DFT-LDA predicts that tetragonal rutile SnO2 has a calculated band gap of 0.83 eV. Experimentally, it has a band gap of 3.5 eV (n-type electrode).
GW (G₀W₀@PBE) gives zinc-blende CdS a calculated band gap of 1.79 eV. Experiment gives it a band gap of 2.4 eV (sphalerite).
r²SCAN predicts that RhCd2 (P4/mmm) (under biaxial strain of +0.8% in the (001) plane) has a calculated band gap of 0.00 eV.
HSE06@PBE predicts that ZrSi2O6 (C222) has a calculated band gap of 6.78 eV.
GW (G₀W₀@PBE) gives BeCdNCl (P3m1) a calculated band gap of 1.23 eV.
HSE06@PBE gives LiInO2 (I4_1/amd) a calculated band gap of 3.32 eV. Experimentally, it has a band gap of 4.0 eV (tetragonal, powder, UV-vis diffuse reflectance).
HSE predicts that ordered PbHf0.5Ti0.5O3 (I4/m) (under biaxial strain of -0.8% in the (001) plane) has a calculated band gap of 3.43 eV.
GGA-PBEsol predicts that wurtzite AlSb (input geometry: Cmc2_1, No. 36) has a calculated band gap of 0.87 eV. Experiment gives AlSb (phase not stated) a band gap of 1.6 eV (indirect, approximate absorption edge, optical absorption).